HSE06 predicts that mercuric fluoride (HgF$_{2}$) (Pnma) (uniaxially strained by +2% along [100]) has a lowest zone-center optical phonon frequency (negative if imaginary) of 30.19 cm-1.

PBEsol gives Zn$_{2}$Sn$_{3}$Mg$_{3}$O$_{8}$ (P4mm) (remark: without LO-TO splitting) a highest Γ-point phonon frequency of 640 cm-1.

In experiments on PtZrGe (Pnma) at ambient pressure, the volume is 16.91 Å³/atom (295 K, diffraction). LDA gives PtZrGe (F$\bar{4}$3m) (at 6 GPa) an average volume per atom of 18.3 Å^3/atom.

SevenNet-0 (machine-learned potential) gives InPd$_{9}$Sb$_{2}$ (P$\bar{3}$m1) ([0001], [1$\bar{1}$00] shear strain component = +6.75%) (remark: without LO-TO splitting) a highest Γ-point phonon frequency of 178 cm-1.

r2SCAN gives VZr$_{2}$Ta$_{2}$N$_{5}$ (P$\bar{6}$m2) a bulk resistivity at room temperature of 47.8 μΩ·cm.

r2SCAN predicts that Zn$_{2}$HgCdTe$_{4}$ (P3m1) (remark: without LO-TO splitting) has a highest Γ-point phonon frequency of 183 cm-1.

mBJ predicts that B$_{3}$N$_{2}$P (I$\bar{4}$m2) (+0.75% biaxial strain parallel to (110)) has a computed energy gap of 2.19 eV.

PBEsol gives Sn$_{2}$CGe (P$\bar{4}$m2) an average volume per atom of 21.6 Å^3/atom.

r2SCAN gives HgBe$_{3}$Te$_{4}$ (P$\bar{4}$3m) (+1.5% biaxial strain parallel to (110)) a strain energy of 3.830 meV atom⁻¹ and an average in-plane normal stress (+ tensile, − compressive) of 1.575 GPa.

r2SCAN-L predicts that AgAu$_{3}$ (Pmm2) (at 3 GPa) has a computed energy gap of 0.00 eV.

As measured, unstrained BeO (wurtzite, P63mc) has a band gap of 10.6 eV. PBEsol+D3(BJ) gives wurtzite BeO (P63mc) (+2.25% shear strain between [1-100] and [11-20]) a computed energy gap of 7.65 eV.

PBEsol gives BaB$_{2}$GeO$_{6}$ (R$\bar{3}$) (+1.5% strain along the [0001] axis, no transverse cell relaxation) a static relative permittivity of 10.8.

PET-OMat-S (machine-learned potential) gives In$_{2}$Co$_{6}$CN (Fm$\bar{3}$m) a compression modulus of 193 GPa.

optPBE-vdW gives Ga$_{3}$InTe$_{4}$I$_{4}$ (P1) an enthalpy of mixing ΔH$_{mix}$ from the C2/m end members InTeI and GaTeI of 3.680 meV atom⁻¹.

PBEsol gives ZnCu$_{2}$I$_{4}$ (I$\bar{4}$2m) a hole conductivity effective mass (directional harmonic mean) of 0.531 mₑ, a Hill-averaged shear modulus G$_{H}$ of 12.87 GPa, a polycrystalline Young's modulus (Hill) of 32.78 GPa, a second-order elastic constant C$_{11}$ of 34.41 GPa and a second-order elastic constant C$_{12}$ of 18.43 GPa.

HSE06 predicts that AlRu$_{4}$Ti$_{3}$ (Pmmm) (remark: doubtful: it includes the strain energy of another functional's geometry) has an E$_{f}$ of -1.02 eV atom⁻¹.

r2SCAN+rVV10 predicts that TiAg$_{2}$K$_{2}$Se$_{4}$ (C222) has an average volume per atom of 27.1 Å^3/atom.

r2SCAN predicts that ZrSc$_{3}$N$_{4}$ (Cmmm) has a D(E) averaged from about 0.2 eV below to about 0.2 eV above E$_{F}$ of 0.144 states/eV per atom.

MS1 gives W$_{4}$C$_{3}$ (I4/mmm) a D(E) averaged from about 0.2 eV below to about 0.2 eV above E$_{F}$ of 0.376 states/eV per atom.

rev-vdW-DF2 predicts that AlCr$_{4}$ (C2/m) has a D(E) averaged from about 0.4 eV below to about 0.4 eV above E$_{F}$ of 0.688 states/eV per atom.

PBEsol predicts that GaKAsH (P3m1) has a computed direct band gap of 1.050 eV.

r2SCAN+D3(BJ) predicts that CdHg4SeTe4 (R3m) (+4.5% biaxial strain in the (11-20) plane) has a strain energy of 27.81 meV atom⁻¹ and an average in-plane normal stress (+ tensile, − compressive) of 2.921 GPa.

MACE-MPA-0 (machine-learned potential) predicts that KNa$_{2}$PO$_{4}$ (I$\bar{4}$2m) has a compression modulus of 44 GPa.

HSE06 predicts that Na2ZrO3 (Cmmm) has a computed energy gap of 4.86 eV.

r2SCAN predicts that Pb$_{4}$SSe$_{2}$Te (P2/m) (+1.6% biaxial strain parallel to (001)) has an average volume per atom of 30.6 Å^3/atom.

PET-MAD-S 1.6 (machine-learned potential) predicts that Pb$_{3}$CaF$_{8}$ (Pm$\bar{3}$m) has a Hill-averaged shear modulus G$_{H}$ of 28.43 GPa, a polycrystalline Young's modulus (Hill) of 75.76 GPa, a highest Γ-point phonon frequency of the simulation cell of 335.1 cm-1, an enthalpy of mixing ΔH$_{mix}$ from the Fm$\bar{3}$m end members CaF$_{2}$ and PbF$_{2}$ of 14.66 meV atom⁻¹, a VRH Poisson's ratio of 0.332 and a polycrystalline longitudinal sound velocity of 4.061 km/s.

mBEEF gives NiVBaSb$_{2}$ (I$\bar{4}$m2) a net magnetic moment μ of 0.31 μ_B/atom.

WC gives WNi3 (I4/mmm) a D(E) averaged from about 0.2 eV below to about 0.2 eV above E$_{F}$ of 0.669 states/eV per atom and a mean Fermi speed of 3.182 10⁵ m/s.

PBEsol predicts that Ca$_{2}$N$_{2}$F (C2/c) (in the unit cell of Ba$_{2}$N$_{2}$F) has a D(E) averaged from about 0.2 eV below to about 0.2 eV above E$_{F}$ of 0.462 states/eV per atom.

HSE06 gives Al$_{5}$Ru (P$\bar{6}$2m) a lowest zone-center optical phonon frequency (negative if imaginary) of 127.7 cm-1.

PBEsol gives Ti3GaB (Cmcm) an E$_{f}$ of -0.48 eV atom⁻¹.

HSE06 gives Mo$_{3}$TiB$_{4}$ (Pmm2) a compression modulus of 314 GPa.